First-principles data

Crystal, Space group, System, experimental value, Functional, Result
C4H4GaI3N2, #2, at 4 GPa, "C4H4GaI3N2 (P-1): a = 7.149, b = 9.399, c = 9.517 Å (single crystal, 123 K, single-crystal X-ray diffraction, on the paper's own axes)", r2SCAN+D3(BJ), lattice constant a 6.691 Å; b-axis lattice constant 8.761 Å; unit cell dimension c 8.763 Å; crystal density 3.984 g/cc; average distance from each atom to its closest neighbor 1.484 Å; shortest N nearest-neighbour distance 1.328 Å
S, #12, at 8 GPa, "S (octahedral (orthorhombic), Fddd) at ambient pressure: density = 2.07 g/cm³ (273 K)", r2SCAN+D3(BJ), lattice constant a 9.928 Å; b-axis lattice constant 6.666 Å; unit cell dimension c 4.854 Å; crystal density 2.890 g/cc; average distance from each atom to its closest neighbor 1.860 Å; shortest S nearest-neighbour distance 1.858 Å
Ga3AlN4, #8, -, -, r²SCAN, lattice constant a 11.66 Å; b-axis lattice constant 3.167 Å; unit cell dimension c 5.483 Å; crystal density 5.429 g/cc; average distance from each atom to its closest neighbor 1.919 Å; β angle of the conventional unit cell 118.0 deg
Pu2Rh2In, #127, -, -, PBEsol, lattice constant a 7.417 Å; unit cell dimension c 3.666 Å; crystal density 13.32 g/cc; average distance from each atom to its closest neighbor 2.781 Å; shortest Pu nearest-neighbour distance 2.759 Å; longest Pu bond length in the first coordination shell 2.909 Å